First-principles data

spinel Y2CdS4 [Fd-3m] / SevenNet-0 (machine-learned potential) / volume: 25.9 Å³/atom
orthorhombic ZrPt6Ag [Cmmm], P4/mmm-ordered / PBEsol / density of states within about 0.4 eV of the Fermi level: 0.777 states/eV per atom
tetragonal Ti3Cr2C2N3 [I4mm], at 12 GPa / HSE06 / net moment: 0.49 μB/atom
hexagonal MnGaO3 [P63/mmc] / PBEsol+DMFT / largest lasting moment of a d shell in the paramagnet: 3.941 μB / largest instantaneous moment of a d shell: 4.010 μB
orthorhombic CeNi [Cmcm] / optB86b-vdW / density of states within about 0.2 eV of the Fermi level: 2.443 states/eV per atom / mean Fermi velocity: 1.506 10⁵ m/s
K2In [P6/mmm] / WC / volume: 39.0 Å³/atom
Rb2MoOCl5 [I4mm], +1% biaxial strain in the (110) plane / HSE06 / largest spin moment on one atom: 0.388 μB
hexagonal CsNiBr3 (cesium nickel tribromide) [P63/mmc] / WC / calculated band gap: 0.83 eV
orthorhombic ordered Mg0.5Cd0.5Se [Amm2] / DD-r²SCANH / onset of strong absorption (10 per μm): 3.993 eV / reflectance at 589 nm: 14.78 % / refractive index at 589 nm: 2.249 / extinction coefficient at 589 nm: 0.000 / refractive index at 193 nm: 2.640 / extinction coefficient at 193 nm: 1.194
rhombohedral BePb3S4 [R-3m] / PBEsol / volume: 21.9 Å³/atom
CaCuAl4Ge2 [R-3m] / r2SCAN / volume: 19.2 Å³/atom
ZrMn2P2 [I4/mmm] / LDA (VWN) / density of states within about 0.2 eV of the Fermi level: 0.807 states/eV per atom
MnS2 [P-3m1], +3.6% biaxial strain in the (0001) plane / HSE06 / calculated band gap: 0.00 eV; vs experimental value: unstrained MnS2 (Pa-3): band gap = 2.0 eV (approximate value quoted from Zhou et al.)
monoclinic Y4SiO8 [C2/m] / r2SCAN / volume: 13.7 Å³/atom
rhombohedral MgLa2CoO6 [R-3], uniaxial ε_[0001] = +1.6%, ε⊥ = 0 / optB86b-vdW / density of states within about 0.2 eV of the Fermi level: 0.571 states/eV per atom / spin polarisation near the Fermi level: -99.80 % / largest spin moment on one atom: 0.738 μB
monoclinic Zr2IrNiGe4 [Pm], uniaxial strain ε = +1.5% along [001] / r2SCAN / volume: 17.3 Å³/atom
cubic LiNbIrAl [F-43m] / r2SCAN / density: 9.158 g/cm³ / mean distance to the nearest neighbour: 2.658 Å / lattice constant a: 6.139 Å / mean distance from the Nb site to its 8 nearest neighbours: 2.658 Å
triclinic AlGa4NP4 [P1], ε_biax = -1.6% in the (001) plane / r2SCAN / mean electron mass: 0.35 m_e
stannite-type silver zinc tin sulfide / HSE06 / calculated smallest direct gap: 1.381 eV / median energy of the optical transitions: 6.414 eV
MnCu7 [I4/mmm] / MACE-MPA-0 (machine-learned potential) / shear modulus (Hill average): 49.45 GPa / Young's modulus (Hill average): 131.9 GPa / highest zone-centre vibration of the computed cell: 247.9 cm⁻¹ / Poisson's ratio (Hill average): 0.334 / longitudinal speed of sound in a polycrystal: 4.862 km/s / transverse speed of sound in a polycrystal: 2.430 km/s
orthorhombic Co2Ni [Pnma] / r2SCAN / energy of formation: -0.02 eV/atom
rhombohedral Ni3Se4 (trinickel tetraselenide) [R-3m] / r²SCAN+rVV10 / density of states within about 0.2 eV of the Fermi level: 0.387 states/eV per atom
YLuTi2O7 [C2] / MACE-MPA-0 (machine-learned potential) / volume: 14.9 Å³/atom
tetragonal CaB2O4 (calcium metaborate) [I4/m] / PBEsol (remark: without LO-TO splitting) / top optical phonon: 1238 cm-1
chalcopyrite copper gallium telluride / PBEsol / volume: 26.8 Å³/atom
monoclinic ordered GeSe0.75Te0.25 [Pm], uniaxial strain ε = +1.6% along [010] / optPBE-vdW (remark: doubtful) / mean electron mass: 0.23 m_e
monoclinic NaHSe (sodium hydrogen selenide) [P21/m] / TASK / hole mass (harmonic mean over directions): 0.937 m_e
rhombohedral Al7PAs2Sb4 [R3m] / r²SCAN0 / calculated smallest direct gap: 1.950 eV
MgSn4N5 [Immm] / PET-MAD-S 1.6 (machine-learned potential) (remark: without LO-TO splitting) / top optical phonon: 504 cm-1
monoclinic Bi3SbSe2Te4 [Pm], ε_biax = -2% in the (010) plane / HSE06+D3 / calculated band gap: 0.40 eV
tetragonal MgHgPb2As4 [I-4], ε_biax = +0.5% in the (001) plane / PBEsol / energy relative to the unstrained cell: 0.224 meV/atom / mean in-plane stress, positive in tension: 0.260 GPa
InAu2Al2P5 [C2221], on the lattice of InGa2Al2P5 / r2SCAN / density of states within about 0.4 eV of the Fermi level: 0.389 states/eV per atom